PBE+D3 predicts that PbSi4C5 [R3m] has a calculated smallest direct gap of 1.722 eV.
GW (G0W0@PBE) predicts that cristobalite-type AsBO4 has a calculated smallest direct gap of 7.525 eV.
DFT-HSE06 predicts that SnO2 [Fd-3m] (on the lattice of TiO2) has a calculated smallest direct gap of 5.453 eV. Experiment gives SnO2 (P42/mnm) a band gap of 3.6 eV (n-type).
PBE0@PBE gives TlCaF3 [Pm-3m] (on the lattice of CsCaF3) a calculated smallest direct gap of 6.646 eV.
DFT-HSE06 predicts that a two-dimensional (2D) nanosheet of SSeW (+1% biaxial strain in its plane) has a calculated smallest direct gap of 2.162 eV.
HSE06@PBE gives hexagonal CdSe (on the lattice of CdS) a calculated smallest direct gap of 1.647 eV. In experiments on unstrained CdSe (hexagonal, P63mc), the band gap is 1.74 eV.
DFT (LDA) gives InAl4BN6 [P3m1] a calculated smallest direct gap of 1.234 eV.
PBE0@PBE gives AlGa2N3 [Imm2] (+1.5% biaxial strain in the (001) plane, other dimensions held) a calculated smallest direct gap of 4.186 eV. In experiments on AlGa2N3 (alloy, P63mc), the band gap is 4.09 eV (film, photoluminescence peak).
PBE+D3 gives cubic CsF3Pb [Pm-3m] (+1.5% biaxial strain in the (001) plane) a calculated smallest direct gap of 2.900 eV.
GLLB-SC gives monoclinic HfO6SiSn [P2] a calculated smallest direct gap of 6.822 eV.
PBE+D3(BJ) gives Se [P3121] (-2% biaxial strain in the (0001) plane) a calculated smallest direct gap of 0.288 eV. Experiment gives unstrained Se (P3221) a smallest direct gap of 1.95 eV (at an unstated temperature).
DFT-HSE06 gives PbBiO2Cl [Cmcm] (+2.25% shear strain between [010] and [001]) a calculated smallest direct gap of 3.108 eV. As measured, PbBiO2Cl (Cmcm) has an optical gap of 2.45 eV (at an unstated temperature, by diffuse reflectance, on a powder).